With r²SCAN, we obtain for Li6Mn2O7 in C2/m a magnetization M of 0.00 Bohr magnetons per atom.
With PBEsol, we obtain for orthorhombic SnGe2O6 in C222 a formation energy per atom of -1.52 eV per atom.
With PET-OMat-S (machine-learned potential), we obtain for orthorhombic LaEuAl8 in Cmmm a mean atomic volume of 21.3 A^3/atom.
Calculations on orthorhombic AuCuO in Cmme (at 6 GPa) with PBE (remark: doubtful: so small a gap may close between the k-points) yield a calculated energy gap of 0.04 eV.
Calculations on tetragonal NiF2 in P42/mnm (on the lattice of MnF2) with PBE yield a maximum local spin moment of 1.721 μB. Measurements on unstrained NiF2 (tetragonal, P42/mnm) find an ordered moment of 2 μB (for Ni, 23 K).
With MACE-MPA-0 (machine-learned potential), we obtain for orthorhombic EuZnSi in Immm a mean atomic volume of 22.3 A^3/atom. Experimentally, EuZnSi (P63/mmc) has a volume of 23.02 Å³/atom (diffraction).
Calculations on AlCu in P4/mmm (+2% biaxial strain in the (110) plane) with PBEsol yield a mean atomic volume of 13.4 A^3/atom. As measured, unstrained AlCu (C2/m) has a volume of 14.03 Å³/atom (diffraction).
With PBE0@PBE, we obtain for BaSrHf2O6 in P4/mmm (-1.6% biaxial strain in the (110) plane) a calculated Eg (direct) of 6.390 eV.
Calculations on orthorhombic ordered Mn3Ga0.5Al0.5 in Cmmm (+2.4% biaxial strain in the (001) plane) with PBEsol (remark: doubtful) yield a strain-induced change in total energy of 12.21 meV per atom.
Calculations on orthorhombic Ba2ZrGeO6 in Amm2 with PBE0@PBE yield a calculated energy gap of 4.56 eV.
Calculations on tetragonal IrAgRuAl9 in P4mm with PBE yield a mean atomic volume of 15.2 A^3/atom.
With LDA, we obtain for trigonal InBAl2N4 in P3m1 a calculated Eg (direct) of 1.114 eV.
Calculations on normal spinel Mg2TiO4 in Fd-3m with PBEsol yield a mean atomic volume of 10.5 A^3/atom.
With PBEsol, we obtain for tetragonal Ba2ZrSnO6 in I4/m (on the lattice of Sr2ZrSnO6) a calculated Eg (direct) of 4.719 eV. As measured, unstrained BaZr0.5Sn0.5O3 (alloy, Pm-3m) has a band gap of 4.2 eV (UV-vis diffuse reflectance at room temperature).
Calculations on ZrW5N6 in C2/m with PW91 yield a density of states within about 0.4 eV of the Fermi energy of 0.427 states/eV per atom.
With PBE+D3, we obtain for MgSn3O4 in Cm a hole effective mass (harmonic mean over directions) of 1.611 mₑ.